Computed values

| Formula | Space group | System | Functional | Result | measured |
|---|---|---|---|---|---|
| tetragonal ZnGa2GeN4 | I-42m | +4.5% equibiaxial strain in (001), other strain components zero | DFT-HSE06 | calculated E_gap 2.27 eV | unstrained ZnGa2GeN4 (alloy, P63mc): band gap = 3.02 eV |
| monoclinic ZnCdSn3O8 | Cm | - | HLE16 | average high-frequency dielectric constant 3.431; directionally averaged long-wavelength refractive index 1.852 | - |
| tetragonal CaMn2Sn2 | I4/mmm | - | DFT-HSE06 | magnetic moment 0.00 μB/atom | - |
| rhombohedral cobalt carbodiimide (CoCN2) | R-3m | - | PET-OMat-S (machine-learned potential) | G_VRH 51.47 GPa; isotropic Young's modulus in the Voigt–Reuss–Hill (VRH) scheme 138.9 GPa; C11 197.3 GPa; C12 78.56 GPa; C13 131.7 GPa; C33 447.4 GPa | - |
| tetragonal Ta2NbIrNi2 | I4mm | - | SOGGA | mean density of states in a window of roughly ±0.4 eV centred on E_F 0.901 states/eV per atom; ΔE_mix vs. P4/mmm Nb3IrNi2 and P4/mmm Ta3IrNi2 -1.566 meV per atom | - |
| rhombohedral tin sesquiselenide (Sn2Se3) | R-3m | - | DFT (LDA) | compression modulus 45 GPa | - |
| CaAl2S4 | Cccm | - | DFT (LDA) | calculated E_gap 3.48 eV | CaAl2S4 (Fddd): optical gap = 4.83 eV (at 13 K, by optical absorption, on a single crystal) |
| rhombohedral MgCd3Zn3S7 | R3m | - | r²SCAN+D4 | harmonic mean of the directional hole effective masses 0.511 m0 | - |